Sr₅Ni₃Ga₂O₁₄ (C2) | r2SCAN meta-GGA | calculated minimum direct band gap: 1.27 eV
aluminum-doped 4H-SiC with a doping concentration of 10^16.2 cm⁻³, annealed at 1250 °C after growth at 1400 °C, an anion share of 0.9 and a hydrogen pressure of 10^−4 bar | VASP (PBEsol with hybrid band edges) (remark: hydrogen from H2 or its compound with the anion, whichever gives it the lower chemical potential) | log10 p (cm^-3): 14.81 | acceptor depth: 0.354 eV | log10 of the solubility limit in cm⁻³: 19.00 | supersaturation expressed as a chemical potential difference: -1.57 eV
Ni₃Ga₂Al (Cmcm) | r2SCAN meta-GGA | formation enthalpy: -0.5 eV atom⁻¹
cubic BN, doped with 10^17.1 cm⁻³ Be, grown at 1000 °C with anion share 0.1 | VASP (PBEsol) | acceptor depth: 0.174 eV
ZrN on 1.8 nm HfO2 and 0.7 nm SiO2, cap plane with 1 Zr, oxygen plane with 3 N, contact plane with 2 Hf and 2 Sc, second plane with 2 C | DFT (PBEsol) | interface separation work (W_sep): 7.37 J/m2
YIr₂B₂ (Fddd), (111)-oriented surface | PET-MAD, on a structure that it relaxed and DFT didn't | E_ads(C) (MLIP relaxation and energy): 2.01 eV
YCo₃ (C2/m) | r2SCAN meta-GGA | maximum local magnetic moment: 1.86 Bohr magnetons | μ0M: 0.82 T | magnitude of the spin polarization at the Fermi level: 47 % | energy by which FM order is favored over the best competing order: 67 meV per magnetic atom; vs observed: YCo3 (R-3m): ordered moment 0.4 μB (single crystal, for Co, polarised neutron diffraction); YCo3 (phase not stated): saturation moment per atom 0.38 μB (4.2 K, crystalline compound)
Rh₃PbB (Pm-3m), compare: mixture | LDA against the same mixture | ΔE_LDA vs. competing-phase mixture: 51 meV per atom
copper (Cu), (111)-oriented surface | DFT (PBE) | WF: 4.8 eV; vs observed: work function 4.85 eV ((111) face)
zinc-doped GaP with a dopant concentration of 10^16.8 cm⁻³, annealed at 500 °C after growth at 1000 °C, an anion share of 0 and a hydrogen partial pressure of 10^−2 bar | VASP (PBEsol with hybrid band edges) | log10 p (cm^-3): 16.78 | log10 of the compensating charge density in cm⁻³: 13.07 | log10 of the solubility limit in cm⁻³: 19.00 | supersaturation expressed as a chemical potential difference: -1.04 eV
NiAs-type NbS (P63/mmc), (10-10) surface | DFT (PBE) | γ_surf: 0.8 J/m2
half-Heusler HoNiSb | r2SCAN meta-GGA | volume per atom: 21 Å³ per atom; vs observed: volume 20.74 Å³/atom (diffraction)
DyPt2Ge2 (P4/nmm) | r2SCAN meta-GGA | volume per atom: 18 Å³ per atom
Ag2CdSiS4 (I-42m) | r2SCAN meta-GGA | volume per atom: 22 Å³ per atom
Tb₅MgNi₂ (I4/mcm) | r2SCAN meta-GGA | volume per atom: 25 Å³ per atom
GeO(SO₄) (C2/c) | r2SCAN meta-GGA | net spin moment: 0.0 μB/atom
RhInSn (I4/mmm) | r2SCAN meta-GGA | calculated energy band gap: 0.0 eV
NiIn₄ (Cmmm) | r2SCAN meta-GGA | net spin moment: 0.0 μB/atom
NaNi₃O₆ (Cmcm) | r2SCAN+U (remark: the magnetic order is undecided) | maximum local magnetic moment: 0.93 Bohr magnetons | μ0M: 0.00 T | energy by which FM order is favored over the best competing order: 0.0 meV per magnetic atom
Na3Al3P4O16 (P-1) | a learned potential, on a structure that the potential relaxed and DFT didn't | MLIP-relaxed volume (no DFT relaxation): 10.72 Å³ per atom | MLIP formation energy (MLIP-relaxed structure, no DFT relaxation): -2.845 eV atom⁻¹ | ML-potential decomposition energy (negative if stable, structure relaxed by the potential and not by DFT): 48 meV per atom
LuPaO₄ (I4₁/amd) | r2SCAN meta-GGA | εs: 22
TlBiO₂(NO₃)₂ (P-1) | HSE06 hybrid DFT | calculated energy band gap: 2.9 eV
antifluorite dirubidium oxide (Fm-3m), (111)-oriented surface | r2SCAN+rVV10 | γ_surf: 0.3 J/m2
LaSm₃Bi₈O₁₈ (P2) | r2SCAN meta-GGA | volume per atom: 18 Å³ per atom
DyRhBi (P-62m) | r2SCAN meta-GGA (remark: 4f moments left out) | net spin moment: 0.0 μB/atom
EuMg₂N₂ (P-3m1) | r2SCAN meta-GGA | formation enthalpy: -0.9 eV atom⁻¹
B in Si(001) at −1% strain under I at Δμ = −0.25 eV | Our DFT code (LDA) | surface-clearing potential: -1.17 eV | averaged surface stress: -0.0560 N/m | distance in chemical potential to a phase boundary: 0.89 eV | energy of the segregated relative to the unsegregated state: 0.187 eV
CuZnAs (F-43m), (331)-oriented surface | DFT (PBE) (remark: perhaps lowered by a distortion) | γ_surf: 0.3 J/m2
K₂Li₆Pd (R-3m) | r2SCAN+rVV10 | calculated band gap of the free-standing monolayer: 0.00 eV
vacancy (CN = 4 site) neighboring Sn and Nb in HfO₂ (polar phase, Δμ(O) = −3.9 eV) | VASP (PBEsol, Makov-Payne) | thermal depth of the first trapped electron: 2.55 eV | optical detrapping energy of the first captured electron: 3.71 eV | effective correlation energy U: -0.451 eV
BaCuAs (P6₃/mmc) | DFT (PBE) | ρ: 5.98 g/cc | energy above the convex hull of competing phases: -51 meV per atom | cohesion energy: 3.57 eV atom⁻¹ | DOS at EF: 0.09 per eV per atom
niobium oxide phosphate (NbO(PO₄)) (P4/n), (001)-oriented surface | HSE06, with the vacuum from r2SCAN | ionization potential from the HSE06 hybrid functional: 10.17 eV | depth of the HSE06 conduction band minimum below the vacuum level: 5.20 eV